Calculated properties

Q: What does PBE give for rhombohedral ScInGa2O6 (R3, #146) (ε_[1-100] = -1.2%, uniaxial)?
A: The me* is 0.30 m₀.

Task: estimate the r2SCAN result for orthorhombic NaLaHf2O6 (Cmmm, #65).
Answer: me* 0.90 m₀

Task: estimate the PBEsol result for calcite-type vanadium(III) borate (R-3c, #167) (+2.4% equibiaxial strain in (0001)).
Answer: out-of-plane strain normal to (0001) -2.624 %

Q: What does PBE+D3(BJ) give for Bi2Te2S (R-3m) (remark: doubtful: the gap is so narrow that the bands may be crossed or inverted)?
A: The computed band-gap energy is 0.10 eV.
Experiment gives it a band gap of 0.22 eV (polycrystal, from the Seebeck coefficient against temperature).

Q: What does r2SCAN give for monoclinic BaPbZr2O6 (Cm, #8)?
A: The a-axis length is 5.979 angstrom, the lattice parameter b is 5.912 angstrom, the c-axis length is 8.365 angstrom, the density ρ is 6.997 g/cm^3, the mean nearest-neighbour distance is 2.160 angstrom and the interaxial angle β in the conventional cell is 90.14 degrees.

Task: estimate the HSE06 result for a 2D sheet of CdMnCl4.
Answer: computed band-gap energy 4.68 eV

Task: estimate the PET-OMat-S (machine-learned potential) result for tetragonal SrIn2Ag (P4/mmm, #123).
Answer: atomic volume 26.5 A^3/atom

Q: What does PET-OMAD-S+D3(BJ) (machine-learned potential) give for rhombohedral BaB2ZrO6 (R-3, #148) (-1% equibiaxial strain in (0001))?
A: The total energy per atom referenced to zero strain is 1.609 meV atom⁻¹ and the average in-plane stress (tensile positive) is -1.942 GPa.

Task: estimate the RPBE result for rock-salt indium mononitride.
Answer: atomic volume 13.3 A^3/atom
As measured, InN (P63mc) has a volume of 15.39 Å³/atom (diffraction).

Q: What does LDA give for orthorhombic AgCuS (copper silver sulfide) (Cmcm, #63) (10 GPa)?
A: The computed band-gap energy is 0.00 eV.
In experiments on AgCuS (room-temperature orthorhombic (beta), Cmc21) at ambient pressure, the band gap is 0.9 eV (optical diffuse reflectance).

Task: estimate the AM05 result for trigonal CoAgCu (P3m1, #156) (shear strain of +3% between the [11-20] and [0001] directions).
Answer: D(E) averaged from about 0.4 eV below to about 0.4 eV above EF 0.869 states/eV per atom and largest local spin magnetic moment μ_spin 1.618 Bohr magnetons

Q: What does PBEsol give for tetragonal MgCu2SnTe4 (I-4, #82) (uniaxial [001] strain of -1.5%, laterally clamped)?
A: The total energy per atom referenced to zero strain is 1.480 meV atom⁻¹ and the uniaxial stress (tension positive) is -0.971 GPa.

Q: What does PBE give for trigonal Na2LiGa3S3Se3 (P31m, #157) (P31m atomic arrangement with 33% mixed pairs)?
A: The atomic volume is 20.0 A^3/atom.

Q: What does PET-OMAD-S (machine-learned potential) give for orthorhombic Pt3Zn3SiSn (Amm2, #38)?
A: The formation energy from the elements is -0.31 eV/atom.

Task: estimate the r2SCAN result for TiAgAl2 (P4/mmm).
Answer: atomic volume 15.9 A^3/atom

Q: What does HSEsol give for a sheet of SnSSe?
A: The computed band-gap energy is 1.60 eV.

Q: What does PBE give for W3MoO12 (Pmm2) (+1.2% uniaxial strain along [010])?
A: The distance from oxygen to the furthest atom in its first coordination sphere is 1.918 angstrom and the average lateral strain is -0.468 %.

Q: What does PBE give for Ba4CaO5 (I4/mmm)?
A: The me* is 0.53 m₀.

Q: What does PBEsol give for orthorhombic WCrO6 (Cmm2, #35)?
A: The me* is 0.90 m₀.

Q: What does LDA give for MgSnCSe (R3m) (-2.4% uniaxial strain along [11-20], other dimensions held)?
A: The total energy per atom referenced to zero strain is 3.588 meV atom⁻¹ and the uniaxial stress (tension positive) is -2.303 GPa.

Task: estimate the PBE result for tetragonal TlInSSe (P4/mmm, #123) (+3.6% biaxial strain in (100), no Poisson relaxation).
Answer: computed band-gap energy 0.00 eV

Q: What does MACE-MPA-0 (machine-learned potential) give for MgCdAs2O7 (C2)?
A: The lowest zone-center optical phonon frequency (negative if imaginary) is -64.47 cm-1.

Q: What does PET-MAD-S 1.6 (machine-learned potential) give for NiAs-type PtSn?
A: The atomic volume is 20.3 A^3/atom.
Experimentally, it has a volume of 19.91 Å³/atom (diffraction).

Task: estimate the PBE result for Nb2PtCu (P4/mmm) (remark: without LO-TO splitting).
Answer: highest phonon wavenumber at q = 0 (without LO–TO splitting) 211 cm-1